{"compound": "monoclinic LaTaO4", "method": "HSE06", "remark": "without LO-TO splitting", "maximum zone-center phonon frequency (no LO-TO splitting) [cm-1]": 880, "experiment": "highest zone-centre phonon 832 cm⁻¹ (polycrystal, 97.5% dense, infrared reflectivity fit)"}
{"compound": "hexagonal BaTiSi3O9", "space_group": "P-6c2", "system": "temperature: 300, mass of: Ti, mass: 118.7", "method": "Boltzmann equation in r2SCAN, with Ti's mass set to 118.7", "average lattice thermal conductivity at 300 K (BTE, r2SCAN) with the atomic mass of one element changed [W/m-K]": 2.74, "lattice thermal conductivity along the most conductive direction at 300 K (BTE, r2SCAN, atomic mass of one element changed) [W/m-K]": 3.66, "r2SCAN BTE phonon thermal conductivity κph in the direction of poorest heat conduction at 300 K, with one element assigned a different mass [W/m-K]": 2.28, "r2SCAN-BTE phonon thermal conductivity anisotropy factor (highest/lowest direction) at 300 K after changing the atomic mass of one element": 1.60, "mean phonon thermal conductivity of the isotopically pure crystal at 300 K from the Boltzmann transport equation in r2SCAN, with the mass of one element altered [W/m-K]": 2.77, "average phonon linewidth-to-frequency ratio at 300 K from the r2SCAN Boltzmann transport equation with the mass of one element modified [%]": 2.00}
{"compound": "orthorhombic La5AsTe4", "space_group": "Immm", "method": "r²SCAN", "theoretical VBM–CBM gap [eV]": 0.0}
{"compound": "triclinic SrFeN2", "space_group": "P-1", "method": "r²SCAN", "E_f [eV/atom]": -0.6}
{"compound": "rhombohedral Co10Ge3O16", "space_group": "R-3m", "method": "r2SCAN+U+rVV10", "E_f [eV/atom]": -1.5}
{"compound": "rhombohedral Zr5Ga2C3", "space_group": "R-3m", "method": "r²SCAN", "total magnetic moment per atom [μ_B/atom]": 0.0}
{"compound": "NiTi2O5", "space_group": "C2/c", "method": "Boltzmann equation in r2SCAN+U", "remark": "without scattering by spins", "ratio of maximum to minimum directional lattice thermal conductivity at 300 K from the Boltzmann transport equation with r2SCAN+U": 1.16, "lowest directional κL at 300 K (r2SCAN+U, phonon BTE) [W/m-K]": 8.14, "Tr(κph)/3 at 300 K from the phonon Boltzmann equation at the r2SCAN+U level [W/m-K]": 8.66, "mean phonon thermal conductivity κph at 300 K and 50 nm grain size calculated using r2SCAN with a Hubbard U correction [W/m-K]": 4.9}
{"compound": "trigonal ordered Cd0.2Zn0.8Te", "space_group": "P3m1", "method": "phonons at Γ and the response to a field (r2SCAN)", "static dielectric constant εs (AMSET input)": 10.3, "effective polar optical phonon energy [meV]": 24}
{"compound": "hexagonal Ti2AlN", "space_group": "P63/mmc", "method": "r²SCAN", "theoretical density [g/cm³]": 4.35, "energy above the lowest-energy combination of other phases [meV atom⁻¹]": -41, "cohesive energy of the solid [eV/atom]": 5.73, "N(EF) [per eV per atom]": 0.46, "experiment": "density 4.3 g/cm³"}
{"compound": "hexagonal La5Pb3As", "space_group": "P63/mcm", "method": "r²SCAN", "theoretical density [g/cm³]": 7.68, "energy above the lowest-energy combination of other phases [meV atom⁻¹]": 16, "cohesive energy of the solid [eV/atom]": 4.49, "N(EF) [per eV per atom]": 0.15}
{"compound": "Sc2RuAl3", "space_group": "P63/mmc", "system": "(10-10) surface", "method": "r2SCAN+rVV10", "E_surf [J/m²]": 1.7}
{"compound": "tetragonal ZrNb2Pd9", "space_group": "I4/mmm", "system": "(112) surface", "method": "r²SCAN", "E_surf [J/m²]": 2.1}
{"compound": "monoclinic YVO2(SeO3)2", "space_group": "P21/c", "method": "HSE06", "theoretical VBM–CBM gap [eV]": 4.2, "experiment": "YVO2(SeO3)2 (Aem2): band gap 2.7 eV (powder, UV-vis diffuse reflectance)"}
{"compound": "orthorhombic ZrWMo", "space_group": "Imma", "method": "r²SCAN", "theoretical density [g/cm³]": 11.19, "energy above the lowest-energy combination of other phases [meV atom⁻¹]": 4, "cohesive energy of the solid [eV/atom]": 6.55, "N(EF) [per eV per atom]": 0.46}
{"compound": "Mg2Cd3TeS4", "space_group": "I-4m2", "system": "(100) surface", "method": "r2SCAN+rVV10", "E_surf [J/m²]": 0.6}
{"compound": "rhombohedral Ga3VO7", "space_group": "R3m", "system": "temperature: 300", "method": "HSE06", "c-axis κl at T = 300 K obtained by solving the BTE at the HSE06 level [W/m-K]": 4.61}
{"compound": "cubic Ni3Ga7", "space_group": "Im-3m", "method": "r²SCAN", "E_f [eV/atom]": -0.3}
{"compound": "monoclinic Ca3Ge2P4", "space_group": "P21/c", "method": "r²SCAN", "total magnetic moment per atom [μ_B/atom]": 0.0}
{"compound": "Li3Pd4Sb", "space_group": "Im-3m", "method": "r2SCAN+rVV10", "total magnetic moment per atom [μ_B/atom]": 0.0}
{"compound": "rhombohedral Sr3V2O8", "space_group": "R-3m", "method": "a learned potential, harmonic, on a structure that the potential relaxed and DFT didn't", "frequency of the softest zone-centre optic mode with a machine-learning interatomic potential (negative when imaginary) [cm-1]": -74, "ML-potential frequency of the top Gamma-point phonon excluding the LO shift [cm-1]": 901, "lowest vibrational wavenumber among modes that double the unit cell (machine-learned force field, negative when imaginary) [cm-1]": -73, "frequency of the most unstable phonon mode with a machine-learned interatomic potential (negative, or 0 if all modes are stable) [cm-1]": -74, "phonon ω_max (MLIP) [cm-1]": 986}
{"compound": "LaCu2Al4Si", "space_group": "Pmm2", "method": "r²SCAN", "theoretical density [g/cm³]": 4.71, "energy above the lowest-energy combination of other phases [meV atom⁻¹]": 113, "cohesive energy of the solid [eV/atom]": 4.21, "N(EF) [per eV per atom]": 0.21}
{"compound": "rhombohedral ScMg3Rh4", "space_group": "R-3m", "method": "r²SCAN", "theoretical density [g/cm³]": 7.26, "energy above the lowest-energy combination of other phases [meV atom⁻¹]": -2, "cohesive energy of the solid [eV/atom]": 4.53, "N(EF) [per eV per atom]": 0.43}
{"compound": "tetragonal Al2CS", "space_group": "I-42d", "system": "temperature: 300, mass of: C, mass: 32.0", "method": "Boltzmann equation in the hybrid HSE06, with C's mass set to 32", "⟨κl⟩ (300 K, BTE, HSE06, one element assigned a different mass) [W/m-K]": 56.28, "κL along the highest-κL direction with one element's mass modified (BTE, HSE06, 300 K) [W/m-K]": 61.90, "smallest principal value of the HSE06 BTE lattice thermal conductivity tensor at 300 K with the mass of one element artificially altered [W/m-K]": 53.46, "HSE06 BTE anisotropy factor of κ_lat (max/min over directions) at T = 300 K with the mass of one atomic species changed": 1.16, "average isotopically pure lattice thermal conductivity at 300 K (BTE, HSE06, atomic mass of one element changed) [W/m-K]": 57.13, "phonon ⟨Γ/ω⟩ at 300 K (HSE06, BTE, modified mass for one element) [%]": 0.28}
{"compound": "Zr3SnO", "space_group": "Cmcm", "method": "r²SCAN", "total magnetic moment per atom [μ_B/atom]": 0.0}
{"compound": "tetragonal MgZr3Pd12", "space_group": "P4/mmm", "system": "(113) surface", "method": "r²SCAN", "E_surf [J/m²]": 1.9}
{"compound": "tetragonal Zn2SnGeN4", "space_group": "I-4", "method": "r²SCAN", "E_f [eV/atom]": -0.2}
{"compound": "rutile GeO2", "method": "TASK", "theoretical direct–fundamental bandgap difference (TASK) [eV]": 0.00}
{"compound": "Rb2WO4", "space_group": "C2/m", "method": "r2SCAN+rVV10", "volume [Å³ per atom]": 20, "experiment": "volume 20.38 Å³/atom (diffraction)"}
{"compound": "TiFeAs", "space_group": "P-62m", "method": "r²SCAN", "shear elastic modulus [GPa]": 87, "tensile modulus [GPa]": 220}
{"compound": "hexagonal CrN2", "space_group": "P63/mmc", "system": "(0001) surface, no spin", "method": "r²SCAN", "remark": "may be polar", "E_surf [J/m²]": 2.9}
{"compound": "In2BiSe", "space_group": "P21/c", "method": "r2SCAN+rVV10", "remark": "without spin-orbit coupling", "theoretical VBM–CBM gap [eV]": 0.0}
{"compound": "ilmenite-type LiAsO3", "method": "Boltzmann equation in r2SCAN+rVV10", "wave-like tunneling fraction of the lattice thermal conductivity at 300 K from the Boltzmann transport equation with r2SCAN [%]": 1.75, "max/min LTC anisotropy at 300 K (DFT-r2SCAN + BTE)": 3.59, "minimum over directions of the lattice thermal conductivity κl at 300 K from r2SCAN Boltzmann transport [W/m-K]": 8.15, "average relative linewidth ⟨Γ/ω⟩ at 300 K from the r2SCAN phonon Boltzmann equation [%]": 1.39, "mean κ_lat at T = 300 K obtained by solving the phonon Boltzmann equation with r2SCAN force constants [W/m-K]": 22.22, "average lattice thermal conductivity at 300 K for a grain size of 20 nm (r2SCAN+rVV10) [W/m-K]": 6.85}